Simulation summary

We ran DD-r2SCANH on Ag substituting for Mg (site 1 of 3) in Mg3CdZn4S8 in P3m1 (1 in 9) and found that its calculated energy gap between occupied and unoccupied states is 0.000 eV.

We ran r2SCAN+SOC on InGa3N2Sb2 in No. 8 and found that its calculated Eg is 0.0 eV.

We ran r²SCAN on P incorporated on the O sublattice (site 2 of 2) in trirutile-type magnesium tantalate (1 in 24) and found that its calculated widest DOS gap near the Fermi level EF is 1.240 eV and its calculated energy gap between occupied and unoccupied states is 1.240 eV. In the lab, undoped MgTa2O6 (P42/mnm) shows a band gap of 4.28 eV (absorption edge in optical transmission).

We ran GGA-PBEsol on Ir incorporated on the Co sublattice in ZrTaCo4 in No. 216 (1 in 16) and found that its substitution energy E_sub is -0.5 eV.